PBEsol run on Mn3Ir3Sn2 in P4mm finished: average volume per atom = 14.8 Å3/atom
SevenNet-0 (machine-learned potential) run on SiC in Pmm2 (remark: doubtful: it relaxed to a cell whose proportions differ from the given one's by over 8%) finished: average volume per atom = 10.5 Å3/atom; vs experiment: SiC (R3m): volume 10.33 Å³/atom (diffraction)
PBEsol run on CeAgSn in P6_3mc finished: average volume per atom = 24.1 Å3/atom
LDA run on orthorhombic NaBF4, biaxially strained by +2% in the (001) plane finished: average volume per atom = 10.9 Å3/atom; vs experiment: unstrained NaBF4 (Cmcm): volume 12.11 Å³/atom (diffraction)
r²SCAN run on CuAu-ordered InGaSb2 finished: average volume per atom = 32.0 Å3/atom
CHGNet 0.3.0 (machine-learned potential) run on TiSiO4 in C2 finished: average volume per atom = 20.8 Å3/atom
PET-OMAD-S (machine-learned potential) run on Ba2PSbS6 in Fm-3m finished: average volume per atom = 22.8 Å3/atom
PBE run on VIrSb in Pbca finished: average volume per atom = 18.1 Å3/atom